DFT results

LDA run on CoPtNi2 [P4/mmm] finished: net magnetic moment = 0.84 μB/atom
PET-OMat-S (machine-learned potential) run on LaCoO3 [R-3c], -0.5% biaxial strain parallel to (0001) finished: volume = 11.4 Å³/atom; vs measured: unstrained LaCoO3 (Pm-3m): volume = 11.15 Å³/atom (diffraction)
r²SCAN run on TiNbAlC [P-6m2] finished: calculated band gap = 0.00 eV
HSE run on Rb2KNF6 [Fm-3m] finished: density = 3.473 g/cm³, mean distance to the nearest neighbour = 2.126 Å, lattice constant a = 8.647 Å, mean distance from the K site to its 6 nearest neighbours = 2.527 Å
rVV10 run on HfZrTi2Mn2Ru2 [P-4m2] finished: density of states within about 0.2 eV of the Fermi level = 0.806 states/eV per atom, largest spin moment on one atom = 0.358 μB
GGA-PBEsol run on Mo2NiPt [Pmm2], at 4 GPa finished: volume = 13.7 Å³/atom
rVV10 run on tetragonal CHN [I4mm] (remark: without LO-TO splitting) finished: highest zone-center phonon frequency = 3138 cm-1
HSE run on ZrWS3Se [Pm], uniaxial [001] strain of +3% finished: calculated band gap = 0.00 eV
r2SCAN+rVV10+SOC run on C10H6O2 [P-1] finished: calculated band gap = 3.13 eV
HSE run on Al2F3 [C2/m], at the lattice parameters of In2F3 finished: calculated band gap = 0.65 eV
TM run on wolframite-type ScTaO4, +2.4% axial strain along [010] at fixed cross-section finished: calculated band gap = 4.18 eV
LDA run on HfMoPtS6 [P3m1] finished: formation energy = -0.96 eV/atom